Calculated properties

Compound  Space group  Case  lab value  Functional  Remark  Result
Fe2Co3Ag3  P4mm  +2.4% uniaxial strain along [100]  -  AM05  doubtful  spin polarization near the Fermi level -52.30 %
La2MoN2O2  P-6m2  under 10 GPa pressure  -  GGA-PBE  doubtful  spin polarization near the Fermi level -27.82 %
H2CoO2  P-3m1  -1.5% biaxial strain in the (0001) plane  -  LDA+U  -  spin polarization near the Fermi level -100 %; maximum site-projected spin moment 2.653 μ_B
magnesium nickel iron oxide (MgNiFe4O8)  R3m  -  -  GGA-PBE  -  spin polarization near the Fermi level -12.47 %; maximum site-projected spin moment 3.852 μ_B
intermetallic Fe2Co2Ni  R3m  -  -  GGA-PBEsol  -  spin polarization near the Fermi level -37.82 %; maximum site-projected spin moment 2.404 μ_B
CsCl-type BeCo  -  -  -  PW91  doubtful  spin polarization near the Fermi level -44.34 %
LiCr2O4  Fd-3m  -  -  DFT-LDA  doubtful  spin polarization near the Fermi level 95.88 %
Sr2Fe2OS2F2  I4/mmm  uniaxial strain ∥ [100]: +2%  -  GGA-PBE  doubtful  spin polarization near the Fermi level -53.00 %
SrNiOS  Pmmm  -  -  BLYP  doubtful  spin polarization near the Fermi level -57.23 %; maximum site-projected spin moment 0.441 μ_B
vanadium tin selenide (VSnSe4)  P-3m1  -  -  r2SCAN+rVV10  -  spin polarization near the Fermi level 71.21 %; maximum site-projected spin moment 1.531 μ_B
Pb2MnN2  I4/mmm  -  -  DFT-LDA  doubtful  spin polarization near the Fermi level 83.47 %
La2AlRuO6  R-3  -  -  GGA-PBEsol  -  spin polarization near the Fermi level -81.56 %; maximum site-projected spin moment 0.626 μ_B
copper indium tin oxide (CuIn2SnO6)  P-6m2  -  -  GGA-PBEsol  doubtful  spin polarization near the Fermi level 58.67 %
Fe3Ni6GeSi2  P-3m1  -  -  GGA-PBEsol  -  spin polarization near the Fermi level -51.98 %; maximum site-projected spin moment 2.672 μ_B
Sc2MoN2O2  P-6m2  cell parameters taken from Y2MoN2O2  -  GGA-PBEsol  doubtful  spin polarization near the Fermi level -9.98 %
barium calcium vanadium oxide (BaCaVO4)  I4mm  cell parameters taken from SrCaVO4  -  DFT-LDA  doubtful  spin polarization near the Fermi level 72.36 %
K2ReF4Cl2  P4/mmm  under 1.5 GPa pressure  -  GGA-PBE  -  spin polarization near the Fermi level -11.49 %; maximum site-projected spin moment 2.300 μ_B
VSiC2  P-4m2  -  -  DFT-LDA  doubtful  spin polarization near the Fermi level 4.35 %
intermetallic CeRhIn5  P4/mmm  -3.6% (001) biaxial strain  unstrained CeRhIn5 (tetragonal HoCoGa5-type, P4/mmm): ordered moment = 0.59 μB (single crystal, for Ce, neutron diffraction refinement)  GGA-PBE  -  spin polarization near the Fermi level 48.48 %; maximum site-projected spin moment 0.683 μ_B; ΔE vs. the undeformed cell 27.20 meV per atom; direction-averaged in-plane stress σip (positive for tension) -5.198 GPa
VSn2S6  -  sheet, -1% biaxial strain in its plane  -  GGA-PBEsol  -  spin polarization near the Fermi level 90.99 %; maximum site-projected spin moment 0.944 μ_B; ΔE vs. the undeformed cell 2.309 meV per atom; mean in-plane 2D stress (positive = tensile) -0.914 N/m
hafnium vanadium nitride (HfVN2)  P4/mmm  -  -  GGA-PBEsol  doubtful  spin polarization near the Fermi level 26.09 %; maximum site-projected spin moment 0.536 μ_B
Li2CuO2 (dilithium cuprate)  C2/c  -  -  DFT-LDA  -  spin polarization near the Fermi level -7.30 %
Mn2Co3Ni3  P-4m2  -  -  GGA-PBE  doubtful  spin polarization near the Fermi level 12.92 %
VPBr  -  2D sheet, under an in-plane biaxial strain of +1%  -  GGA-PBEsol  doubtful  spin polarization near the Fermi level -14.57 %
manganese cobalt indium antimonide (Mn3Co6In2Sb)  P-3m1  -  -  GGA-PBEsol  doubtful: the average over energy may be far from the value at the Fermi level itself, and can even change the other way  spin polarization near the Fermi level 29.63 %
yttrium ruthenium tin silicide (YRu3SnSi)  P-6m2  +3.6% (0001) biaxial strain  -  GGA-PBE  -  spin polarization near the Fermi level -3.89 %; maximum site-projected spin moment 0.042 μ_B; direction-averaged in-plane stress σip (positive for tension) 6.135 GPa
FeCo2NiB2  Cm  +2% biaxial strain in the (010) plane, other dimensions held  -  GGA-PBEsol  -  spin polarization near the Fermi level -49.02 %; maximum site-projected spin moment 2.047 μ_B; direction-averaged in-plane stress σip (positive for tension) 11.04 GPa
lithium magnesium manganese oxide (LiMg6MnO8)  P4/mmm  +2% (100) biaxial strain  -  GGA-PBEsol  doubtful: the average over energy may be far from the value at the Fermi level itself, and can even change the other way  spin polarization near the Fermi level 56.92 %
ErSi2  P6/mmm  -  -  GGA-PBEsol  -  spin polarization near the Fermi level -84.33 %; maximum site-projected spin moment 2.405 μ_B
intermetallic IrRh2Co9  P-62m  +2.25% (0001) biaxial strain  -  GGA-PBEsol  -  spin polarization near the Fermi level -31.71 %; maximum site-projected spin moment 1.796 μ_B
lead bismuth vanadium oxide (Pb2BiVO6)  P4/mmm  under 12 GPa pressure  -  rev-vdW-DF2  not the ground state  spin polarization near the Fermi level 86.21 %; maximum site-projected spin moment 1.077 μ_B
magnesium copper iron oxide (Mg14CuFeO16)  P4/mmm  -  -  GGA-PBEsol  doubtful  spin polarization near the Fermi level -43.40 %